Ca2AlCrF10 in P-1, #2 | HSE06 | magnetic moment: 0.21 μB/atom
thortveitite-type Sc2Ge2O7, under 12 GPa | HSE06 | volume: 11.6 Å³/atom
ordered Si0.375Ge0.625 in P-43m, #215 | r2SCAN | lattice constant a: 5.576 Å | density: 4.285 g/cm³ | mean distance to the nearest neighbour: 2.410 Å
FeCoNi4 in P21/m, #11 | PBEsol | calculated band gap: 0.00 eV
Ta3PdNi2 in P4/mmm, #123 | r2SCAN | volume: 14.7 Å³/atom
CS14 in R-3m, #166 | TM | hole mass (harmonic mean over directions): 3.304 m_e
Ru3Cu4 in R3m, #160 | PBEsol | volume: 12.5 Å³/atom
Cd4ZnHgSe6 in P1 | PBEsol (remark: doubtful: the gap is so narrow that the bands may be inverted) | hole mass (harmonic mean over directions): 0.084 m_e
coronene (C24H12), under 6 GPa | M06-2X | calculated band gap: 4.67 eV [observed: C24H12 (P21/c): optical gap = 2.8 eV (film, 100 nm, electron energy-loss spectroscopy)]
RbNaLiNiO2 in I-4m2, #119 | HSE06 | magnetic moment: 0.17 μB/atom
SnWSe4 in P2/m, #10 | vdW-DF-cx | density of states within about 0.2 eV of the Fermi level: 0.379 states/eV per atom
YTaO4 in P-4m2, #115, under 5 GPa | SevenNet-0 (machine-learned potential) (remark: without LO-TO splitting) | highest zone-center phonon: 697 cm-1 [observed: YTaO4 (C2/c) at ambient pressure: highest zone-centre phonon = 825 cm⁻¹ (powder, Raman at room temperature)]
HfZrSn2As2 in P4mm, #99 | r2SCAN | density of states within about 0.4 eV of the Fermi level: 0.413 states/eV per atom
TaWCo4Al2 in P4/mmm | HSE06 | density of states within about 0.2 eV of the Fermi level: 0.168 states/eV per atom | spin polarisation near the Fermi level: 92.49 % | largest spin moment on one atom: 1.432 μB
W2Ru5Cu in Amm2, #38 | PBEsol | density of states within about 0.2 eV of the Fermi level: 0.793 states/eV per atom | shear modulus (Hill average): 155.3 GPa | Young's modulus (Hill average): 401.2 GPa | Poisson's ratio (Hill average): 0.291 | longitudinal speed of sound in a polycrystal: 6.087 km/s | transverse speed of sound in a polycrystal: 3.302 km/s
Ca3WO6 in Fm-3m, #225, under 3 GPa | optB88-vdW | calculated band gap: 2.86 eV [observed: Ca3WO6 (P21/c) at ambient pressure: band gap = 3.6 eV (powder, diffuse reflectance)]
Fe2AsI in R3m, at 3 GPa | rev-vdW-DF2 | lattice constant a: 3.613 Å | lattice constant c: 20.05 Å | density: 6.894 g/cm³ | mean distance to the nearest neighbour: 2.375 Å | shortest distance from As to its first shell of neighbours: 2.309 Å | longest distance from As to its first shell of neighbours: 2.408 Å
In2GaAlO6 in Cm, #8, +1% (010) biaxial strain | r2SCAN | longest distance from O to its first shell of neighbours: 2.183 Å | strain normal to the (010) plane: -0.583 %
Pb4HgS5 in R-3m, #166 | PBEsol | volume: 24.5 Å³/atom
CaWMnP2 in I-4m2, #119, uniaxially strained by -1% along [100] | PET-OMat-S (machine-learned potential) | volume: 17.6 Å³/atom
NbCo2Al3 in P4/mmm, #123 | RPA@r2SCAN | formation energy: -0.45 eV/atom
ordered PbS0.5Se0.5, two-dimensional (2D) nanosheet | r2SCAN (remark: doubtful) | ionization potential: 4.51 eV
Hf2TiCrN4 in Cmmm, #65 | PBEsol | magnetic moment: 0.18 μB/atom
HfZr2S3Se3 in Cm, #8 | HLE16 | calculated smallest direct gap: 1.184 eV
IrRu4Ag in P3m1 | PBEsol | density of states within about 0.2 eV of the Fermi level: 0.865 states/eV per atom | shear modulus (Hill average): 128.9 GPa | Young's modulus (Hill average): 335.8 GPa | elastic constant C11: 554.5 GPa | elastic constant C12: 183.3 GPa | elastic constant C13: 153.9 GPa
La6IrO12 in R-3, #148, +1% (0001) biaxial strain | r2SCAN | onset of strong absorption (10 per μm): 1.787 eV | reflectance at 589 nm: 24.73 % | refractive index at 589 nm: 2.584 | extinction coefficient at 589 nm: 0.942 | refractive index at 193 nm: 2.411 | extinction coefficient at 193 nm: 0.911
ordered Mg0.5Hg0.5S in Cm, #8 | r2SCANh | calculated band gap: 2.05 eV
Sc5SiS4 in I4/m, #87 | PET-OMAD-S (machine-learned potential) | volume: 17.7 Å³/atom
NaLiGaSbS4 in P2/m, #10 | HSE06 | electron effective mass: 0.43 m_e
CdHgSTe in P3m1, #156, +1.5% (11-20) biaxial strain | r2SCAN | energy relative to the unstrained cell: 2.648 meV/atom | mean in-plane stress, positive in tension: 1.029 GPa
C10H8Cl2F2N2Pt in P-1, at 0.5 GPa | HSE06+D3(BJ) | volume: 11.3 Å³/atom [observed: C10H8Cl2F2N2Pt (P-1) at ambient pressure: volume = 11.95 Å³/atom (150 K, diffraction)]
Sr3Sb2P in P-62m, #189, shear strain of +1.2% between the [1-100] and [11-20] directions | HSE06 | mean distance to the nearest neighbour: 2.936 Å | shortest distance from P to its first shell of neighbours: 2.314 Å | longest distance from P to its first shell of neighbours: 2.314 Å